With DFT-r2SCAN, we obtain for a (0001) slab of WSn2 (space group P6222, #180) (film 12.5 angstroms in thickness) a γ_surf of 0.97 J/m^2.
With DFT-r2SCAN, we obtain for CuSi2N3 (space group Cmc21) a lattice parameter a of 9.393 Å, a lattice parameter b of 5.496 Å, a unit-cell edge length c of 4.889 Å, a ρ of 4.256 g/cc, an average nearest-neighbor distance ⟨dNN⟩ of 1.762 Å and a shortest interatomic distance of 1.726 Å.
Calculations on Ga substituting for Si (Ga_Si) (next to 3 Ge and 1 Si) in ordered Si0.625Ge0.375 (space group P-43m, #215) (1/20 substitution) with DFT-PBEsol yield a lattice parameter a of 5.518 Å, an average nearest-neighbor distance at the 4-coordinate dopant site of 2.413 Å and a relative change in volume per atom of 0.385 %.
With DFT-r2SCAN, we obtain for LaB2O4Br (space group P-1, #2) a direction-averaged hole mass mh (harmonic mean) of 1.571 m0.
Calculations on a (10-10) slab of C14 Laves phase BaMg2 (film 11.2 angstroms in thickness) with DFT (LDA) yield a work function of 2.63 eV.
With HSE06@PBE, we obtain for a sheet of InSbSTe2 (space group R3m) (3 layers) (remark: doubtful) an E_vac − E_CBM of 4.77 eV.
With PBE+D4, we obtain for a two-dimensional (2D) nanosheet of Al5In3Ga4Te2Se10 (remark: doubtful: it includes the strain energy of another functional's geometry) a mixing energy relative to isostructural In4Ga2TeSe5 and Al4Ga2TeSe5 sheets of -1.274 meV per atom.
With DFT-PBEsol, we obtain for a (010) slab of AlInGa4As6 (space group Cm, #8) (film 6.1 angstroms in thickness) an IP of 5.19 eV.
With MACE-MPA-0+D3(BJ) (machine-learned potential), we obtain for the (010) surface of Cd4SSeTe2 (space group Cm) (8.8 Å film) a γ_surf of 0.34 J/m^2.
Calculations on a neutral Ga-on-Al antisite defect (Ga_Al) (next to 1 As and 3 P) in GaAl2PAs2 (space group P3m1, #156) (24-atom supercell) with DFT-PBEsol yield an average outward breathing displacement of the defect's nearest neighbours of -0.001 Å and a maximum host-atom displacement Δr_max of 0.007 Å.
With SevenNet-0 (machine-learned potential), we obtain for the (010) surface of MgLa2TiO6 (space group P21/c) (5.7 Å film) a γ_surf of 0.91 J/m^2.
With HSE06@PBE, we obtain for a two-dimensional (2D) nanosheet of ordered Sb2Te1.5S1.5 an IP of 5.20 eV.
Experimentally, TaSi2 (P6422) has a volume of 14.47 Å³/atom (diffraction). Calculations on hexagonal TaSi2 with SevenNet-l3i5 (machine-learned potential) yield a mean atomic volume of 14.7 Å3/atom.
With DFT (LDA), we obtain for a (001) slab of MnSe2 (space group Pa-3, #205) (film 8.7 angstroms in thickness) (remark: not the ground state) a magnetic moment per atom of 0.74 μB/atom.
In the lab, Pd (Fm-3m) shows a vacancy formation energy of 1.85 eV (by positron annihilation). With GFN1-xTB (tight binding), we obtain for the neutral vacancy (V_Pd) in fcc Pd (27-atom supercell, elemental reference states) a defect formation enthalpy ΔHf of 0.86 eV.
With DFT-PBE, we obtain for the (110) surface of Ru2HgSi (space group P4/mmm) (4.1 Å film) a density of states within about 0.2 eV of the Fermi energy of 1.652 states/eV per atom.
With DFT-r2SCAN, we obtain for a neutral Ga vacancy (V_Ga) in a sheet of ordered In0.5Ga0.5Se (48-atom supercell) (remark: doubtful) a total spin magnetic moment of the cell of 1 μB.
With revPBE, we obtain for the (100) surface of Ga3PAsSb (space group Imm2) (8.1 Å film) an E_vac − E_CBM of 3.89 eV.
Calculations on the (11-20) surface of AlB2-type TiB2 (space group P6/mmm) (6.0 Å film) with DFT-PBEsol yield a density of states within about 0.2 eV of the Fermi energy of 0.452 states/eV per atom.
Calculations on ordered Si2.5Ge0.5C2 (space group I-4m2, #119) with DFT-PBEsol yield a density of states within about 0.4 eV of the Fermi energy of 0.148 states/eV per atom.
With DFT-PBEsol, we obtain for a neutral W vacancy in WMoN2 (space group P-6m2) (36-atom cell) a density of states within about 0.4 eV of the Fermi energy of 0.449 states/eV per atom.
Calculations on a two-dimensional (2D) nanosheet of TiSeTe (space group P3m1, #156) (1-layer slab) with PBE+rVV10L (remark: doubtful) yield a work function of 4.80 eV.
Calculations on a neutral Hf vacancy (next to 2 C and 4 N) in Hf2Ti4C3N3 (space group Cm) (36-atom cell) with DFT-PBEsol yield a density of states within about 0.4 eV of the Fermi energy of 0.240 states/eV per atom.
In experiments on NaNbO3 (R3c), the volume is 11.93 Å³/atom (84 K, diffraction). Calculations on NaNbO3 (space group R3c, #161) with SevenNet-l3i5 (machine-learned potential) yield a mean atomic volume of 12.6 Å3/atom.
As measured, HfN (Fm-3m) has a work function of 3.7 eV. Calculations on the (001) surface of rock-salt HfN (space group Fm-3m) (9.1 Å film) with DFT-PBEsol yield a work function of 2.33 eV.
With WC, we obtain for MgSiO3 (space group C2/m, #12) an electron effective mass of 0.38 m0.
Calculations on Ga4Al3Sb7 (space group Cm, #8) with DFT-r2SCAN yield a theoretical maximum gap around the Fermi energy of 0.739 eV and a theoretical energy separation between the highest filled and lowest empty states of 0.739 eV.
In experiments on InTe (P63/mmc), the band gap is 1.8 eV (film, 2 layers, scanning tunnelling spectroscopy). Calculations on a two-dimensional (2D) nanosheet of InTe (space group P-6m2, #187) (number of layers: 2) with optB86b-vdW yield a theoretical band gap Eg of 0.96 eV.
With DFT-PBEsol, we obtain for Sr substituting for Ca (Sr_Ca) in CaPd5 (space group P6/mmm, #191) (1-in-6 doping, with +1.6% equibiaxial strain parallel to (0001)) an energy of substitution of -0.09 eV.
Experiment gives CaSnO3 (R-3) a volume of 13.29 Å³/atom (diffraction). Calculations on CaSnO3 (space group R-3) with MACE-MPA-0 (machine-learned potential) yield a mean atomic volume of 13.9 Å3/atom.
Calculations on a (10-11) slab of Cu2Al3 (space group R-3m, #166) (film 4.9 angstroms in thickness) with DFT-PBE yield a work function of 4.24 eV.
Calculations on the (111) surface of bcc Fe (space group Im-3m) (7.2 Å film) with AM05 yield a magnetic moment per atom of 2.41 μB/atom.